First-principles data

Pt1 Si1 [Pm-3m, #221] | PBE | V/N 15 Å^3/atom; vs observed: Pt1 Si1 (Pnma): volume = 14.79 Å³/atom (diffraction)
thortveitite (Sc2Si2O7) [C2/m, #12], (001) biaxial strain, ε = -1% | PBE | V/N 12 Å^3/atom; vs observed: unstrained Sc2Si2O7 (C2/m): volume = 11.47 Å³/atom (diffraction)
calcite-type FeBO3 [R-3c] | CHGNet 0.3.0 (machine-learned potential) (remark: not the ground state) | V/N 9 Å^3/atom; vs observed: volume = 8.95 Å³/atom (diffraction)
K2 Te1 [Fm-3m, #225], 4 GPa | CHGNet 0.3.0 (machine-learned potential) | V/N 38 Å^3/atom; vs observed: K2 Te1 (Fm-3m) at ambient pressure: volume = 45.15 Å³/atom (diffraction)
B2 Lu1 Ru3 [P6/mmm, #191] | PET-OMat-S (machine-learned potential) | V/N 13 Å^3/atom; vs observed: volume = 12.88 Å³/atom (diffraction)
Co1 Ge1 Ni1 Si1 [Pmc21, #26], [100] axis strained uniaxially by +1.5% | PET-MAD-S 1.6 (machine-learned potential) | V/N 12 Å^3/atom
In2B5AlN8 [P3m1], -1% biaxial strain in the (0001) plane | MACE-MPA-0 (machine-learned potential) | V/N 9 Å^3/atom
NiAs-type CrSb [P63/mmc, #194], AFM, alternating (0001) planes | PBEsol | V/N 19 Å^3/atom; vs observed: CrSb (P63/mmc): volume = 19.88 Å³/atom (diffraction)
MnV2O6 [C2/m] | PBEsol | V/N 13 Å^3/atom; vs observed: volume = 11.39 Å³/atom (diffraction)
Hg2 Se1 Te1 [P-4m2, #115] | revTPSS | V/N 33 Å^3/atom
Ag1 O3 Sc1 [Pm-3m, #221] | WC | V/N 13 Å^3/atom
Li1 O1 Rb1 S1 [P3m1, #156] | SevenNet-0 (machine-learned potential) | V/N 25 Å^3/atom
Ge1 Si1 [R-3m, #166] | PBE | V/N 22 Å^3/atom
BiSb3Se3Te3 [R3m], -0.75% biaxial strain in the (001) plane | rev-vdW-DF2 | V/N 30 Å^3/atom
Cu2 O2 Pb1 [C2/c, #15] | PBE | V/N 16 Å^3/atom; vs observed: volume = 15.08 Å³/atom (diffraction)
Si5C3Ge2 [P3m1] | PET-MAD-S 1.6 (machine-learned potential) | V/N 14 Å^3/atom